Calculated properties

| compound | space group | case | expt. | functional | result |
|---|---|---|---|---|---|
| Hf<sub>2</sub>Zr<sub>2</sub>CN<sub>3</sub> | R-3m | - | - | DFT-PBEsol | formation enthalpy -1.71 eV/atom |
| LaIn<sub>2</sub>I<sub>5</sub> | P2<sub>1</sub>/m | - | - | r²SCAN+rVV10 | net spin moment 0.00 μB/atom |
| scheelite-type BaWO<sub>4</sub> | I4<sub>1</sub>/a | - | refractive index 1.84 (tetragonal, at 1064 nm) | r²SCAN, of the electrons alone, at long wavelengths | refractive index 1.807; optical anisotropy Δn 0.000 |
| BaPdSn<sub>2</sub>Bi | I4mm | - | - | DFT-r2SCAN | net spin moment 0.00 μB/atom |
| Li3Pd2 | R-3m | - | - | DFT-r2SCAN | volume per atom 14.7 Å³ per atom |
| ordered Na<sub>2.5</sub>Li<sub>0.5</sub>Bi | R-3m | - | - | r²SCAN+rVV10 | formation enthalpy -0.46 eV/atom |
| TiCuAuZn | F-43m | - | - | DFT-r2SCAN | volume per atom 14.7 Å³ per atom |
| Pb<sub>3</sub>MgNb<sub>2</sub>O<sub>9</sub> | P-3m1 | - | Pb3MgNb2O9 (alloy, Pm-3m): band gap 3.41 eV (spectroscopic ellipsometry) | DFT-HSE06 | calculated smallest direct band-gap energy E<sub>g</sub>,dir 3.69 eV |
| YP5 | P21/m | temperature: 300, bands: hse06, carriers: holes, doping: 19 | - | perturbation theory (r²SCAN) | ε<sub>∞</sub> (AMSET input) 11.4 |
| MoB<sub>3</sub> | R-3m | - | - | anisotropic Eliashberg theory in r²SCAN | superconducting transition temperature from anisotropic Eliashberg theory with the r2SCAN functional 0.0 K |
| K2Cd2Si2O7 | P-31m | - | - | DFT-r2SCAN | calculated Kane energy at the minimum direct band gap 0.15 eV |
| BaCuTe<sub>2</sub> | P4/nmm | wavelength: 633, thickness: 10 | - | r²SCAN, for the best-conducting or the mean polarisation | lowest plasmon excitation energy (polarization-averaged or polarized along the best-conducting direction) 13.13 eV |